DFT results

When fcc Ni is calculated with PBE, the electronic DOS in a window of about ±0.2 eV centered on the Fermi energy is 1.581 states/eV per atom, the average electron speed at the Fermi level is 2.976 10⁵ m/s, the spin polarisation near the Fermi level is -78.96 % and the max. atomic spin moment ms is 0.697 μ_B. As measured, Ni (Fm-3m) has an ordered moment of 0.6 μB (for Ni, reduced to saturation at 0 K).
We ran PBE on the Co-Pt-Cu compound Co₄Pt₃Cu₅ (Pmm2) and found that its ΔHf is 0.05 eV atom⁻¹.
We ran LDA on the neutral Si vacancy (V_Si) in Ti₂CSi (Pmm2) (under +0.8% of biaxial strain in the (001) plane (on the ordered crystal's own axes), 32-atom cell) and found that its electronic DOS in a window of about ±0.4 eV centered on the Fermi energy is 0.713 states/eV per atom.
We ran PBE on the (11-20) surface of N-phase NaNbO₃ (11.0 Å film) (remark: doubtful: it includes the strain energy of another functional's geometry) and found that its surface energy per unit area is 0.76 J/m².
We ran PBE on ZrNb3N4 (Pm-3m) (remark: doubtful: the cell and its end members may not have kept one structure) and found that its mixing enthalpy with respect to Fm-3m ZrN and Fm-3m NbN is -0.951 meV/atom.
We ran r²SCAN on the neutral Ti vacancy (V_Ti) in normal spinel Mg₂TiO₄ (28-atom cell) and found that its calculated maximum gap around the Fermi energy is 4.305 eV and its calculated highest occupied to lowest unoccupied eigenvalue gap is 0.147 eV.
We ran r2SCAN+SOC on a neutral C self-interstitial (Cᵢ) in hafnium zirconium carbide (Hf₂ZrC₃) (P-3m1) (24-atom cell, from the pure elements) (remark: doubtful: it includes the strain energy of another functional's geometry) and found that its energy of formation is 4.25 eV.
We ran PBEsol on cobalt platinum silicide (Co₃PtSi₄) (R3) and found that its ΔHf is -0.61 eV atom⁻¹.
We ran PBEsol+D3 on the (11-20) surface of LiAlS2 (P3m1) (7.5 Å film) and found that its ionisation energy is 6.02 eV.
We ran LDA on TaWS₂Se₂ (P3m1) and found that its electronic DOS in a window of about ±0.4 eV centered on the Fermi energy is 0.352 states/eV per atom.
We ran revPBE+D3 on monoclinic AlGaO₃ (C2/m) and found that its atomic volume is 10.1 Å3/atom.
We ran PBE on Mo replacing Mn (Mo_Mn) in Mn₂AlB₂ MAB phase (Cmmm) (1 in 10) and found that its electronic DOS in a window of about ±0.4 eV centered on the Fermi energy is 0.570 states/eV per atom, its spin polarisation near the Fermi level is 23.15 %, its total spin moment per cell is 3.466 μ_B and its max. atomic spin moment ms is 0.544 μ_B.
We ran PBE on the (11-20) surface of La₂SSe₂ (P-6m2) (7.0 Å film) and found that its ionisation energy is 3.53 eV.
We ran LDA on ordered Hf₀.₅Zr₀.₅In (P2₁/m) and found that its electronic DOS in a window of about ±0.2 eV centered on the Fermi energy is 0.666 states/eV per atom.
We ran LDA on skippenite (Bi₂Se₂Te) (R-3m) and found that its ΔHf is -0.25 eV atom⁻¹. When it is measured, the formation enthalpy is -128 kJ/mol.
When the (0 1 0) surface of hafnium platinum silicide (HfPtSi) (Pnma) (5.8 Å film) is calculated with PBEsol, the work function Φ is 4.60 eV.